[EV93] Sc2Fe3Ir (R-3m): density of states within about 0.4 eV of the Fermi level = 0.740 states/eV per atom, spin polarisation near the Fermi level = -7.23 %, largest spin moment on one atom = 2.170 μB
[r²SCAN+rVV10] La₂Ni₂Au (Cmmm, no. 65), Ba_La, x_Ba = 8.33%: density of states within about 0.4 eV of the Fermi level = 0.726 states/eV per atom
[DFT-PBEsol] FePd₂Al₄ (R3̄m, no. 166): density of states within about 0.4 eV of the Fermi level = 0.472 states/eV per atom
[DFT-PBEsol] Pd₆B (C2/c, no. 15), neutral Hᵢ, 42-atom supercell: density of states within about 0.4 eV of the Fermi level = 0.935 states/eV per atom
[MS-B86bl] Ba₂RuIrGa₆ (Fm3̄m, no. 225): density of states within about 0.4 eV of the Fermi level = 0.376 states/eV per atom
[N12] L12 Fe₃Ge: density of states within about 0.4 eV of the Fermi level = 0.957 states/eV per atom, spin polarisation near the Fermi level = -54.68 %, largest spin moment on one atom = 2.084 μB; vs expt.: ordered moment 2.2 μB (for Fe, by magnetisation measurements)
[DFT (r2SCAN)] Lu₂Sc₂CS₃ (Cmmm, no. 65): density of states within about 0.4 eV of the Fermi level = 0.288 states/eV per atom, energy of mixing from Sc4CS3 and Lu4CS3 in the Cmmm structure = 24.48 meV/atom
[DFT-PBEsol] PdNi₂InSb (P3m1, no. 156), neutral V_In, 30-atom supercell: density of states within about 0.4 eV of the Fermi level = 0.592 states/eV per atom
[hybrid DFT (HSE06)] SnGe₁₄C (P3m1, no. 156): density of states within about 0.4 eV of the Fermi level = 0.047 states/eV per atom
[DFT-PBEsol] covellite copper(II) sulphide (P6₃/mmc, no. 194): density of states within about 0.4 eV of the Fermi level = 0.318 states/eV per atom
[hybrid DFT (HSE06)] Fe4CoPt3 (C2/m), Pd substituting for Pt (next to 4 Co and 8 Fe), 1 in 12 (remark: doubtful: the cells may differ in a second way, such as a distortion that only some of them made, so their differences needn't come from the stated change): density of states within about 0.4 eV of the Fermi level = 0.222 states/eV per atom, spin polarisation near the Fermi level = -12.93 %, net spin moment of the cell = 65.9 μB, largest spin moment on one atom = 3.586 μB
[hybrid DFT (HSE06)] La₆SiP₂S₃ (C2/m, no. 12), neutral V_S (site 2 of 2), 36-atom supercell: density of states within about 0.4 eV of the Fermi level = 0.317 states/eV per atom
[r²SCAN+rVV10] Ca₄Ni₃Bi₈ (P4̄m2, no. 115), neutral V_Ca (11-fold site), 30-atom supercell: density of states within about 0.4 eV of the Fermi level = 0.589 states/eV per atom
[r²SCAN+SOC] Mg6InSn (P4/mmm), Tl substituting for In, 1 in 8 (remark: doubtful): density of states within about 0.4 eV of the Fermi level = 0.422 states/eV per atom
[HSE12] MgYAu₂ (P4/mmm, no. 123), neutral V_Au, 32-atom supercell: density of states within about 0.4 eV of the Fermi level = 0.354 states/eV per atom
[hybrid DFT (HSE06)] HfZr2 (P6/mmm), neutral Zr-on-Hf antisite, 36-atom cell: density of states within about 0.4 eV of the Fermi level = 0.620 states/eV per atom
[WC] HfTiP (P31m), Zr substituting for Hf, 1 in 9: density of states within about 0.4 eV of the Fermi level = 0.822 states/eV per atom
[AM05] MgGa5O8 (F-43m): density of states within about 0.4 eV of the Fermi level = 0.082 states/eV per atom
[hybrid DFT (HSE06)] Zr₂RhPt₃Si₄ (P4̄m2, no. 115): density of states within about 0.4 eV of the Fermi level = 0.162 states/eV per atom
[BEEF-vdW] ZrNiCuAl (P3̄m1, no. 164), neutral Zr_Cu, 32-atom supercell: density of states within about 0.4 eV of the Fermi level = 0.627 states/eV per atom
[hybrid DFT (HSE06)] Zr₅Pb₃ (P6₃/mcm, no. 193), Ti_Zr (8-fold site), sublattice concentration 1/20: density of states within about 0.4 eV of the Fermi level = 0.477 states/eV per atom
[rev-vdW-DF2] TiTa₆W (Pm3̄, no. 200), Hf_Ti, sublattice concentration 1/4: density of states within about 0.4 eV of the Fermi level = 1.027 states/eV per atom
[DFT (r2SCAN)] B2 CoFe (Pm3̄m, no. 221), Nb_Co, sublattice concentration 1/16: density of states within about 0.4 eV of the Fermi level = 0.416 states/eV per atom, spin polarisation near the Fermi level = -31.03 %, net spin moment of the cell = 73.69 μB, largest spin moment on one atom = 3.121 μB
[BEEF-vdW] LaZr4Se8 (R-3m), Br substituting for Se (3-fold site), 1 in 16: density of states within about 0.4 eV of the Fermi level = 0.516 states/eV per atom